Calculated properties

compound; space group; theory; remark; volume [Å³/atom]; measured
Na2Ag2SeS; P4mm; DFT-LDA; -; 19.2; -
Rb3OBr; Pm-3m; MACE-MPA-0 (machine-learned potential); -; 34.3; -
Si5CGe4; R3m; GGA-PBEsol; -; 19.0; -
Bi2Sb2S3Te2Se; Cm; PBE+D3(BJ); -; 27.0; -
rutile vanadium dioxide; -; SevenNet-l3i5 (machine-learned potential); doubtful: it relaxed to a cell whose proportions differ from the given one's by over 8%; 10.3; volume 9.77 Å³/atom (diffraction)
BiSbSe3; R3m; PBE+D3(BJ); -; 27.2; -
MgCdSe2O8; C2/m; MACE-MPA-0 (machine-learned potential); -; 14.0; -
TiSnS4; C2/m; PBE+D3(BJ); -; 20.4; -
L12 Mg3Sn; -; GGA-PBEsol; -; 22.0; -
CdI2-type magnesium bromide; -; PBE+D3(BJ); -; 26.3; -
ε-Ag3Sn; -; MACE-MPA-0 (machine-learned potential); -; 19.5; volume 18.49 Å³/atom (diffraction)
cubic diamond (carbon); -; revPBE; -; 5.7; volume 5.67 Å³/atom (diffraction)
Ta2WN3; R32; MACE-MPA-0 (machine-learned potential); -; 10.5; -
orthorhombic dimolybdenum carbide; -; DFT-LDA; -; 12.0; -
Ga2Al2Sb3As; Fmm2; PET-OMAD-S (machine-learned potential); -; 27.2; -
strontium hydride; Fm-3m; r²SCAN; -; 16.8; SrH2 (Pnma): volume 14.93 Å³/atom (293 K, diffraction)
ordered HgTe0.5S0.5; P-4m2; PBEsol+D3(BJ); -; 28.7; -
RuNi; P4/mmm; GGA-PBEsol; -; 11.9; -
ordered Na0.5Li0.5C; Imm2; r²SCAN; -; 15.1; -
thorium digermanide; Cmcm; PET-MAD-S 1.6 (machine-learned potential); -; 23.5; -
Ta2AsPO10; C2; MACE-MPA-0 (machine-learned potential); -; 14.1; -
ZrVTeS7; P1; GGA-PBEsol; -; 19.2; -
MoPBr; P6_3mc; DFT-LDA; -; 17.8; -
iron trigallide; P4_2/mnm; GGA-PBEsol; -; 15.6; volume 16.07 Å³/atom (diffraction)